compound, space group, case, experiment, functional, result
orthorhombic VMnS₄, Cmmm, -, -, DFT (LDA), unit-cell edge length a 7.662 angstrom; b lattice parameter 7.688 angstrom; cell length c 3.173 angstrom; D_calc 4.160 g/cm3; average nearest-neighbor distance 2.223 angstrom
rhombohedral ZrSc₂PbO₆, R32, -, -, DFT-PBEsol, unit-cell edge length a 5.647 angstrom; cell length c 13.76 angstrom; D_calc 6.349 g/cm3; average nearest-neighbor distance 2.051 angstrom; minimum first-shell coordination distance d_min of Sc 2.026 angstrom; largest Sc–ligand distance in the first coordination shell 2.169 angstrom
rhombohedral AlCu₆Ir, R3̄m, -, -, DFT-r2SCAN, unit-cell edge length a 4.092 angstrom; cell length c 20.21 angstrom; D_calc 10.21 g/cm3; average nearest-neighbor distance 2.484 angstrom; minimum first-shell coordination distance d_min of Ir 2.530 angstrom; largest Ir–ligand distance in the first coordination shell 2.880 angstrom
orthorhombic Zr₂PbBaO₆, Amm2, (100)-plane biaxial strain: -3%, -, DFT-PBEsol, unit-cell edge length a 8.469 angstrom; b lattice parameter 5.705 angstrom; cell length c 5.773 angstrom; D_calc 7.417 g/cm3; average nearest-neighbor distance 2.144 angstrom; minimum first-shell coordination distance d_min of O 1.998 angstrom
orthorhombic strontium zirconium oxide, Pnma, -1% [010] uniaxial strain, "SrZrO3 (perovskite, Pnma): a = 4.101 Å (on the paper's own axes); unstrained SrZrO3 (Pnma): density = 5.48 g/cm³", DFT-r2SCAN, unit-cell edge length a 5.856 angstrom; b lattice parameter 8.136 angstrom; cell length c 5.818 angstrom; D_calc 5.436 g/cm3; average nearest-neighbor distance 2.180 angstrom; minimum first-shell coordination distance d_min of Sr 2.516 angstrom
rock-salt magnesia, -, +2% [111] uniaxial strain, "unstrained MgO (magnesia, Fm-3m): density = 3.58 g/cm³; unstrained MgO (rock salt, Fm-3m): a = 4.2 Å (powder XRD)", DFT-PBEsol, unit-cell edge length a 4.230 angstrom; D_calc 3.537 g/cm3; average nearest-neighbor distance 2.115 angstrom; minimum first-shell coordination distance d_min of Mg 2.115 angstrom; largest Mg–ligand distance in the first coordination shell 2.115 angstrom; average lateral strain -0.274 %
triclinic NiFeMnBe, P1, -, -, DFT-PBE, unit-cell edge length a 4.408 angstrom; b lattice parameter 6.475 angstrom; cell length c 6.574 angstrom
Al5BN6, P3m1, -, -, DFT-r2SCAN, unit-cell edge length a 3.032 angstrom; cell length c 14.62 angstrom; D_calc 3.278 g/cm3; average nearest-neighbor distance 1.801 angstrom; minimum first-shell coordination distance d_min of N 1.513 angstrom; largest N–ligand distance in the first coordination shell 1.902 angstrom
InGaSe2, R3m, at 6 GPa, -, r2SCAN+D3(BJ), unit-cell edge length a 3.755 angstrom; cell length c 23.11 angstrom; D_calc 6.047 g/cm3; average nearest-neighbor distance 2.496 angstrom; minimum first-shell coordination distance d_min of Se 2.435 angstrom; largest Se–ligand distance in the first coordination shell 2.570 angstrom
hexagonal WSTe, P6̄m2, (0001)-plane biaxial strain: +1.2%, -, PBE+D3(BJ), unit-cell edge length a 3.351 angstrom; cell length c 12.91 angstrom; D_calc 9.085 g/cm3; average nearest-neighbor distance 2.580 angstrom; minimum first-shell coordination distance d_min of Te 2.705 angstrom; largest Te–ligand distance in the first coordination shell 2.705 angstrom
NaEuZn2, P4/mmm, at 2 GPa, -, DFT-PBE, unit-cell edge length a 3.596 angstrom; cell length c 7.159 angstrom; D_calc 5.484 g/cm3; average nearest-neighbor distance 3.093 angstrom; minimum first-shell coordination distance d_min of Zn 3.075 angstrom; largest Zn–ligand distance in the first coordination shell 3.144 angstrom
rhombohedral Si₂CGe, R3m, -, -, DFT-PBE, unit-cell edge length a 3.433 angstrom; cell length c 17.99 angstrom; D_calc 3.822 g/cm3; average nearest-neighbor distance 2.043 angstrom; minimum first-shell coordination distance d_min of Ge 2.293 angstrom; largest Ge–ligand distance in the first coordination shell 2.396 angstrom